We ran PBEsol on LaNi4In [F-43m] (remark: without LO-TO splitting) and found that its highest-frequency Γ mode without LO–TO splitting is 267 cm⁻¹.

In the lab, Ni (Fm-3m) shows a volume of 10.94 Å³/atom (293 K, diffraction). When hcp nickel [P63/mmc] is calculated with optB86b-vdW, the mean atomic volume is 11 Å^3/atom.